MACE-MPA-0 (machine-learned potential) run on KCuF3 (potassium copper fluoride) (Pm-3m) finished: volume per atom = 13.7 Å^3/atom [measured: KCuF3 (I4/mcm): volume = 13.49 Å³/atom (diffraction)]
DFT (PBE) run on HfSnGe2O8 (P2/m) finished: volume per atom = 11.3 Å^3/atom